DFT results

| Formula | Symmetry | System | Functional | Remark | Result | experiment |
|---|---|---|---|---|---|---|
| Sn4Si3C | #156 | (0001) biaxial strain, ε∥ = +2.25%, ε⊥ = 0 | DFT (PBEsol) | - | density of states N(E) averaged over approximately EF ± 0.2 eV 0.145 states/eV per atom; strain energy per atom 11.76 meV/atom; ⟨σ∥⟩ (tension positive) 3.306 GPa | - |
| Hf2NiGa3 | #166 | - | DFT (PBEsol) | - | density of states N(E) averaged over approximately EF ± 0.2 eV 0.770 states/eV per atom; Voigt–Reuss–Hill shear modulus 83.33 GPa; Young's modulus E in the Hill approximation 210.2 GPa; elastic tensor component C11 250.8 GPa; elastic tensor component C12 85.20 GPa; elastic tensor component C13 91.70 GPa | - |
| LaNi2Ge | #166 | - | WC | doubtful: the average over energy may be far from the value at the Fermi level itself, and can even change the other way | density of states N(E) averaged over approximately EF ± 0.2 eV 0.750 states/eV per atom | - |
| SrCa2LaNi | #123 | biaxial ε∥ = -0.75%, (100) plane | vdW-DF-cx | - | density of states N(E) averaged over approximately EF ± 0.2 eV 0.764 states/eV per atom; strain energy per atom 0.804 meV/atom; ⟨σ∥⟩ (tension positive) -0.494 GPa | - |
| Sr2Au3Ge | #166 | biaxial ε∥ = -1.5%, (0001) plane | HSE06 hybrid DFT | - | density of states N(E) averaged over approximately EF ± 0.2 eV 0.408 states/eV per atom; strain energy per atom 2.294 meV/atom; ⟨σ∥⟩ (tension positive) -0.977 GPa | - |
| BaYZn4 | #71 | - | r²SCAN+SOC | - | density of states N(E) averaged over approximately EF ± 0.2 eV 0.691 states/eV per atom | - |
| AuCu | #166 | - | optPBE-vdW | - | density of states N(E) averaged over approximately EF ± 0.2 eV 0.312 states/eV per atom; mean magnitude of the group velocity on the Fermi surface 11.11 10⁵ m/s; unscreened plasma energy averaged over polarisation directions 8.340 eV; free-carrier plasma energy in the ab plane 8.397 eV; Drude plasma energy ħω_p along the c axis 8.225 eV; ρ × λ (directional average) 8.271 10⁻¹⁶ Ω m² | - |
| W2Al | #139 | constrained to the V2Al lattice | r²SCAN+SOC | - | density of states N(E) averaged over approximately EF ± 0.2 eV 0.755 states/eV per atom; mean magnitude of the group velocity on the Fermi surface 3.509 10⁵ m/s | - |
| C49 TiSi2 | #63 | biaxial ε∥ = -1%, (100) plane | AM05 | - | density of states N(E) averaged over approximately EF ± 0.2 eV 0.260 states/eV per atom; strain energy per atom 2.418 meV/atom; ⟨σ∥⟩ (tension positive) -2.814 GPa | - |
| hcp Ni | - | - | r²SCAN+SOC | - | density of states N(E) averaged over approximately EF ± 0.2 eV 1.501 states/eV per atom; maximum spin magnetic moment on a single atom 0.695 μB; magnitude of the largest atomic orbital magnetic moment 0.049 μB | Ni (Fm-3m): ordered moment = 0.6 μB (for Ni, reduced to saturation at 0 K) |
| PdAgN2 | P63/mmc | - | LDA (VWN) | - | density of states N(E) averaged over approximately EF ± 0.2 eV 0.837 states/eV per atom | - |
| Zr4PdAg | #65 | constrained to the Zr4PdCu lattice | AM05 | - | density of states N(E) averaged over approximately EF ± 0.2 eV 0.575 states/eV per atom | - |
| V2In | #139 | +3% uniaxial strain parallel to [001] | vdW-DF-cx | - | density of states N(E) averaged over approximately EF ± 0.2 eV 0.707 states/eV per atom; mean magnitude of the group velocity on the Fermi surface 3.535 10⁵ m/s; strain energy per atom 7.043 meV/atom; uniaxial stress (+ tensile, − compressive) 4.699 GPa | - |
| HfTi2Rh2NiAl3 | Amm2 | - | r²SCAN-L | - | density of states N(E) averaged over approximately EF ± 0.2 eV 0.422 states/eV per atom | - |
| C11b Ti2Pd | - | biaxial ε∥ = -4.5%, (100) plane | DFT (PBEsol) | - | density of states N(E) averaged over approximately EF ± 0.2 eV 0.827 states/eV per atom; mean magnitude of the group velocity on the Fermi surface 3.389 10⁵ m/s; strain energy per atom 42.96 meV/atom; ⟨σ∥⟩ (tension positive) -7.965 GPa | - |
| TmBi2O4Br | #123 | - | r2SCAN meta-GGA | - | density of states N(E) averaged over approximately EF ± 0.2 eV 0.650 states/eV per atom; spin polarization around the Fermi energy -100 %; maximum spin magnetic moment on a single atom 1.864 μB | - |
| Sn2SSeTe2 | P3m1 | - | rVV10+SOC | - | density of states N(E) averaged over approximately EF ± 0.2 eV 0.415 states/eV per atom | - |
| TaWSe3Te | #156 | - | HSE06+D3(BJ) | - | density of states N(E) averaged over approximately EF ± 0.2 eV 0.431 states/eV per atom | - |
| CoAl3 | P63/mmc | - | DFT (PBEsol) | - | density of states N(E) averaged over approximately EF ± 0.2 eV 0.203 states/eV per atom; Voigt–Reuss–Hill shear modulus 69.41 GPa; Young's modulus E in the Hill approximation 178.0 GPa; elastic tensor component C11 240.2 GPa; elastic tensor component C12 138.6 GPa; elastic tensor component C13 42.38 GPa | - |
| NbNi2Al | #123 | constrained to the NbPd2Al lattice | r2SCAN meta-GGA | - | density of states N(E) averaged over approximately EF ± 0.2 eV 0.838 states/eV per atom; mean magnitude of the group velocity on the Fermi surface 3.640 10⁵ m/s; unscreened plasma energy averaged over polarisation directions 5.341 eV; free-carrier plasma energy in the ab plane 5.731 eV; Drude plasma energy ħω_p along the c axis 4.461 eV; ρ × λ (directional average) 8.272 10⁻¹⁶ Ω m² | - |
| Hf2TiSe3Te3 | #156 | +1.5% uniaxial strain parallel to [11-20] | HSE06+D3(BJ) | - | density of states N(E) averaged over approximately EF ± 0.2 eV 0.171 states/eV per atom; strain energy per atom 1.601 meV/atom; uniaxial stress (+ tensile, − compressive) 1.375 GPa | - |
| PtZnAg2 | #99 | constrained to the PtAuAg2 lattice | PBEsol+SOC | - | density of states N(E) averaged over approximately EF ± 0.2 eV 0.301 states/eV per atom; mean magnitude of the group velocity on the Fermi surface 9.535 10⁵ m/s | - |
| Mo2CoB2 | #71 | biaxial ε∥ = +1%, (001) plane | DFT (PBEsol) | - | density of states N(E) averaged over approximately EF ± 0.2 eV 0.530 states/eV per atom; strain energy per atom 4.071 meV/atom; ⟨σ∥⟩ (tension positive) 6.428 GPa | - |
| AgSn2 | #225 | biaxial ε∥ = +1.6%, (111) plane | HSE06 hybrid DFT | - | density of states N(E) averaged over approximately EF ± 0.2 eV 0.466 states/eV per atom; mean magnitude of the group velocity on the Fermi surface 10.97 10⁵ m/s; ⟨σ∥⟩ (tension positive) 0.035 GPa | - |